Computed values

We ran r2SCAN+U shifted to the HSE06 gap on K2Mn(CO3)2 (R-3m) and found that its refractive index n (λ → ∞) is 1.64, its ε∞ is 2.69, its refractive index at 589 nm is 1.66, its Δn (long-wavelength limit) is 0.166, its Δn at 589 nm is 0.177 and its νd is 54.
When (NH4)2OsBr6 (I4/mmm) is calculated with r2SCAN+rVV10 shifted to the HSE06 gap, the refractive index n (λ → ∞) is 2.12, the ε∞ is 4.48, the refractive index at 589 nm is 2.38, the Δn (long-wavelength limit) is 0.123, the Δn at 589 nm is 0.280 and the direct-transition absorption onset at α = 1 × 10⁴ cm⁻¹ is 2.53 eV.
When antimony trifluoride (Imm2) is calculated with r2SCAN+rVV10 shifted to the HSE06 gap, the refractive index n (λ → ∞) is 1.69, the ε∞ is 2.84, the refractive index at 589 nm is 1.71, the Δn (long-wavelength limit) is 0.108, the Δn at 589 nm is 0.118 and the νd is 40. When SbF3 (Ama2) is measured, the refractive index is 1.587 (powder, at 589 nm, least principal value, grain immersion in white light).
We ran r2SCAN shifted to the HSE06 gap on BiMgF6 (P-31c) and found that its refractive index n (λ → ∞) is 1.86, its ε∞ is 3.46, its refractive index at 589 nm is 1.23, its Δn (long-wavelength limit) is 0.168, its Δn at 589 nm is 0.453 and its direct-transition absorption onset at α = 1 × 10⁴ cm⁻¹ is 1.58 eV.
We ran r2SCAN+rVV10 shifted to the HSE06 gap on ScInTeSe (R3m) and found that its refractive index n (λ → ∞) is 3.28, its ε∞ is 10.7, its refractive index at 589 nm is 4.12, its Δn (long-wavelength limit) is 0.169, its Δn at 589 nm is 0.121 and its direct-transition absorption onset at α = 1 × 10⁴ cm⁻¹ is 1.89 eV.
We ran r2SCAN+rVV10 shifted to the HSE06 gap on CsCl-type barium selenide and found that its refractive index n (λ → ∞) is 2.45, its ε∞ is 6.01, its refractive index at 589 nm is 2.71, its direct-transition absorption onset at α = 1 × 10⁴ cm⁻¹ is 2.25 eV, its calculated absorption onset energy minus bandgap is 0.20 eV and its direct-transition absorption onset at α = 10 × 10⁴ cm⁻¹ is 2.91 eV. When BaSe (cubic, Fm-3m) is measured, the refractive index is 2.268 (at 589 nm, 298 K). When BaSe (rock-salt, Fm-3m) is measured, the electronic permittivity is 4.97.
We ran r2SCAN+rVV10 shifted to the HSE06 gap on C28H30N4O2S2 (P-1) and found that its refractive index n (λ → ∞) is 2.02, its ε∞ is 4.09, its Δn (long-wavelength limit) is 0.697, its Δn at 589 nm is 1.984, its direct-transition absorption onset at α = 1 × 10⁴ cm⁻¹ is 1.68 eV and its calculated absorption onset energy minus bandgap is 0.22 eV.
When Na2TiCl4 (Pbam) is calculated with r2SCAN+U shifted to the HSE06 gap, the refractive index n (λ → ∞) is 1.70, the ε∞ is 2.87, the refractive index at 589 nm is 1.72, the Δn (long-wavelength limit) is 0.021, the Δn at 589 nm is 0.026 and the νd is 38.
When indium diiodide (Pnna) is calculated with r2SCAN+rVV10 shifted to the HSE06 gap, the refractive index n (λ → ∞) is 2.26, the ε∞ is 5.12, the refractive index at 589 nm is 2.44, the Δn (long-wavelength limit) is 0.040, the Δn at 589 nm is 0.042 and the direct-transition absorption onset at α = 1 × 10⁴ cm⁻¹ is 2.73 eV.
When Ti2CoRhAs2 (Pm) is calculated with r2SCAN shifted to the HSE06 gap, the refractive index n (λ → ∞) is 4.06, the ε∞ is 16.5, the refractive index at 589 nm is 5.30, the Δn (long-wavelength limit) is 0.040, the Δn at 589 nm is 0.170 and the direct-transition absorption onset at α = 1 × 10⁴ cm⁻¹ is 1.98 eV.
We ran r2SCAN shifted to the HSE06 gap on LaPaSi2O8 (I-4m2) and found that its refractive index n (λ → ∞) is 1.90, its ε∞ is 3.61, its refractive index at 589 nm is 1.94, its Δn (long-wavelength limit) is 0.081, its Δn at 589 nm is 0.086 and its νd is 30.
We ran r2SCAN+rVV10 shifted to the HSE06 gap on C18H8O2S2 (P21/c) and found that its refractive index n (λ → ∞) is 2.22, its ε∞ is 4.94, its refractive index at 589 nm is 2.68, its Δn (long-wavelength limit) is 0.906, its Δn at 589 nm is 1.556 and its direct-transition absorption onset at α = 1 × 10⁴ cm⁻¹ is 2.22 eV.
We ran r2SCAN shifted to the HSE06 gap on BaSrZnN2 (I4mm) and found that its refractive index n (λ → ∞) is 2.44, its ε∞ is 5.94, its refractive index at 589 nm is 2.67, its Δn (long-wavelength limit) is 0.584, its Δn at 589 nm is 0.734 and its direct-transition absorption onset at α = 1 × 10⁴ cm⁻¹ is 1.70 eV.
When Ba2CaSb2 (Ibam) is calculated with r2SCAN+rVV10 shifted to the HSE06 gap, the refractive index n (λ → ∞) is 2.81, the ε∞ is 7.89, the refractive index at 589 nm is 3.46, the Δn (long-wavelength limit) is 0.099, the Δn at 589 nm is 0.423 and the direct-transition absorption onset at α = 1 × 10⁴ cm⁻¹ is 1.24 eV.
We ran r2SCAN+U shifted to the HSE06 gap on FrBa2Co2F9 (R3m) and found that its refractive index n (λ → ∞) is 1.60, its ε∞ is 2.56, its refractive index at 589 nm is 1.61, its Δn (long-wavelength limit) is 0.005, its Δn at 589 nm is 0.005 and its νd is 76.
When In2ZrI6 (R-3) is calculated with r2SCAN+rVV10 shifted to the HSE06 gap, the refractive index n (λ → ∞) is 2.58, the ε∞ is 6.64, the refractive index at 589 nm is 4.19, the Δn (long-wavelength limit) is 0.308, the Δn at 589 nm is 2.086 and the direct-transition absorption onset at α = 1 × 10⁴ cm⁻¹ is 2.05 eV.